Computed values

MoPt3 in Pm-3m by PBEsol -> unit-cell edge length a 3.922 Å, theoretical density 18.74 g/cm³, ⟨dNN⟩ 2.774 Å, average distance from Pt to its 12 nearest neighbors 2.774 Å
Ga2Se2Te in I41md by r2SCAN -> unit-cell edge length a 7.339 Å, c-axis lattice parameter 10.82 Å, theoretical density 4.846 g/cm³, ⟨dNN⟩ 2.454 Å, average distance from Te to its 2 nearest neighbors 2.570 Å [experiment: a = 7.261, c = 10.72 Å (diffraction)]
ThSnS3 in P21/m by HSE06 -> unit-cell edge length a 8.025 Å, lattice parameter b 3.990 Å, c-axis lattice parameter 8.506 Å, theoretical density 5.913 g/cm³, ⟨dNN⟩ 2.732 Å, angle between the a and c axes of the conventional cell 112.8 degrees
WAl5 in P6322 by r2SCAN -> unit-cell edge length a 4.869 Å, c-axis lattice parameter 8.833 Å, theoretical density 5.838 g/cm³, ⟨dNN⟩ 2.738 Å, average distance from W to its 12 nearest neighbors 2.773 Å [experiment: WAl5 (P63): density = 5.742 g/cm³ (X-ray)]
CdHgSe2 in R-3m by r2SCAN -> unit-cell edge length a 4.043 Å, c-axis lattice parameter 19.82 Å, theoretical density 8.360 g/cm³, ⟨dNN⟩ 2.849 Å, average distance from Se to its 6 nearest neighbors 2.860 Å
TaMo4 in I4/m by r2SCAN -> unit-cell edge length a 7.114 Å, c-axis lattice parameter 3.181 Å, theoretical density 11.65 g/cm³, ⟨dNN⟩ 2.743 Å, average distance from Ta to its 8 nearest neighbors 2.776 Å
SiGe3C in Imm2 by r2SCAN -> unit-cell edge length a 3.656 Å, lattice parameter b 18.61 Å, c-axis lattice parameter 5.132 Å, theoretical density 4.907 g/cm³, ⟨dNN⟩ 2.139 Å, average distance from Si to its 4 nearest neighbors 2.332 Å
Eu4Bi2O in I4/mmm by PBEsol -> unit-cell edge length a 4.820 Å, c-axis lattice parameter 16.72 Å, theoretical density 8.907 g/cm³, ⟨dNN⟩ 2.752 Å, mean nearest-neighbor distance dNN(Eu) 2.569 Å [experiment: a = 4.954, c = 17.367 Å]
Ni3GaTe2, 2D sheet by r²SCAN+D3(BJ) -> unit-cell edge length a 3.934 Å, ⟨dNN⟩ 2.445 Å, thickness d from the bottommost to the topmost atom 4.995 Å
zinc-blende ZnS in F-43m by HSE06 -> unit-cell edge length a 5.425 Å, theoretical density 4.053 g/cm³, ⟨dNN⟩ 2.349 Å, average distance from S to its 4 nearest neighbors 2.349 Å [experiment: a = 5.42 Å (zinc blende, 300 K), density = 4.079 g/cm³ (cubic, single crystal, 302 K)]